Compound; Space group; System; experimental value; Theory; Smallest direct energy gap from single-shot GW with r²SCAN orbitals and eigenvalues [eV]; G₀W₀/r²SCAN gap difference E_g(direct) − E_g(fundamental) [eV]
β-Li3TaO4; C2/c; start: r²SCAN; smallest direct gap = 4.85 eV (diffuse reflectance); G0W0 from r2SCAN; 7.28; 0.07